Simulation summary

Task: estimate the DFT-HSE06 result for the calcium cadmium oxide CaCdO<sub>2</sub> [Pnma, orthorhombic].
Answer: computed band gap E<sub>g</sub> 2.06 eV
In experiments on Cd0.5Ca0.5O (alloy, Fm-3m), the optical gap is 2.83 eV.

Task: estimate the HSEsol result for KTeOF<sub>3</sub> [Pm, monoclinic].
Answer: formation energy per atom -2.13 eV per atom

Q: What does DFT-r2SCAN give for the palladium platinum boride Pd<sub>2</sub>PtB [C2/c, monoclinic]?
A: The magnetization M is 0.00 μB/atom.

Q: What does r2SCAN+rVV10 give for the cesium thallium bismuth telluride Cs<sub>2</sub>TlBiTe<sub>3</sub> [P2<sub>1</sub>3, cubic]?
A: The magnetization M is 0.00 μB/atom.

Task: estimate the DFT-HSE06 result for AgCuAl2S4 [I-4].
Answer: computed band gap E<sub>g</sub> 3.04 eV

Q: What does DFT-r2SCAN give for Ca2Y2Hf4N7 [P-3m1]?
A: The volume is 14.0 Å³ per atom.

Task: estimate the DFT-r2SCAN result for the gold aluminum arsenide Au<sub>7</sub>Al<sub>16</sub>As [Fm-3m, cubic].
Answer: formation energy per atom -0.43 eV per atom

Q: What does DFT-r2SCAN give for gadolinium(III) arsenate [P4/nbm, tetragonal]?
A: The volume is 12.0 Å³ per atom.

Task: estimate the DFT-HSE06 result for RbGaPo<sub>2</sub> [C2/c, monoclinic].
Answer: magnetization M 0.00 μB/atom

Q: What does DFT-PBEsol give for the (111) surface of Lu2CuAl [P4/mmm]?
A: The WF is 3.35 eV.

Task: estimate the DFT-r2SCAN result for La<sub>4</sub>Ru<sub>12</sub>Rh<sub>3</sub>SbAs<sub>48</sub> [R-3, rhombohedral].
Answer: formation energy per atom -0.54 eV per atom

Task: estimate the DFT-r2SCAN result for Heusler Cu<sub>2</sub>HfAl (331).
Answer: WF 4.07 eV